Computed values

Experimentally, AgGa0.5In0.5Te2 (alloy, I-42d) has a band gap of 1.12 eV (film, 295 K, optical absorption edge). The (100) surface of Ag2InGaTe4 (I-42m) (9.4 Å film) was studied in HSE, where its calculated band-gap energy equals 1.16 eV.
Within HSE, In8N4P2SbAs (Cm) is found to have a calculated band-gap energy of 0.00 eV.
Within BEEF-vdW, TaMoB (Cmcm) is found to have a calculated band-gap energy of 0.00 eV.
Within HSE, a K2BC3N3(010) slab (Fdd2) (d_slab = 6.6 Å) is found to have a calculated band-gap energy of 3.17 eV.
K2Ge2F4ICl (Pm) was studied in HSE, where its calculated band-gap energy equals 3.11 eV.
Within HSEsol, a V2Ir3Zn(110) slab (P4/mmm) (d_slab = 7.9 Å) is found to have a calculated band-gap energy of 0.00 eV.
A (110)-oriented slab of WIr (parent-cubic {100} orientation, thickness of about 8 Å, with replacement of the outermost iridium by platinum) was studied in r²SCAN, where its calculated band-gap energy equals 0.00 eV.
an AuSn5P4(100) slab (I4/mmm) (d_slab = 7.8 Å) was studied in HSEsol, where its calculated band-gap energy equals 0.00 eV.
Within SCAN+rVV10, a TiTaAl(10-10) slab (P6_3/mmc) (d_slab = 15.8 Å) is found to have a calculated band-gap energy of 0.00 eV.
Within HSE, a RhPt3(111) slab (Pm-3m) (d_slab = 9.0 Å) is found to have a calculated band-gap energy of 0.00 eV.
NbW8 (I4/mmm) was studied in HSE, where its calculated band-gap energy equals 0.00 eV.
a CdHg2STe2(010) slab (Cmc2_1) (d_slab = 7.7 Å) was studied in HSE, where its calculated band-gap energy equals 1.63 eV.
Zn5STe4 (Imm2) was studied in LDA, where its calculated band-gap energy equals 0.78 eV.
Within GGA-PBEsol, a EuZnSbF(101) slab (P4/nmm) (d_slab = 7.7 Å) is found to have a calculated band-gap energy of 0.18 eV.
Within vdW-DF-cx, a TiWSi(100) slab (Pnma) (d_slab = 10.0 Å) is found to have a calculated band-gap energy of 0.00 eV.
Within HSE, a VCr5(010) slab (Cmmm) (d_slab = 18.0 Å) is found to have a calculated band-gap energy of 0.00 eV.